Computed values

WMnSr2O6 (Fm-3m, No. 225), constrained to the Sr2CuWO6 lattice | HSEsol | total magnetic moment per atom: 0.50 μB/atom
ordered Mg0.5Zn0.5Te (P3m1, No. 156), -2.4% (0001) biaxial strain | HSE06@PBE | calculated band gap: 2.35 eV
In2AuP3 (P3m1) | GGA-PBE (remark: doubtful: it includes the strain energy of another functional's geometry) | formation energy per atom: -0.01 eV per atom
alpha-trisilicon tetranitride, -3.6% (0001) biaxial strain | GFN1-xTB (tight binding) | cell volume per atom: 10.9 Å³ per atom; vs measured: unstrained Si3N4 (P31c): volume = 10.49 Å³/atom (diffraction)
B2AsPO8 (I-4, No. 82) | MACE-MPA-0 (machine-learned potential) | bulk modulus B: 49 GPa
cubic barium titanium oxide (Pm-3m, No. 221), uniaxial strain ε = -2.4% along [111] | GGA-PBEsol | strain energy Es: 7.101 meV/atom | uniaxial tensile stress (negative in compression): -7.684 GPa
Ge8SSe4Te3 (Pm, No. 6), +4.5% [010] uniaxial strain, lateral dimensions fixed | r²SCAN | harmonic mean of the directional hole effective masses: 0.361 m_e
MgLiRbF4 (P4/mmm, No. 123) | SevenNet-0 (machine-learned potential) | lowest Γ-point phonon frequency excluding acoustic modes (imaginary reported as negative): -46.06 cm⁻¹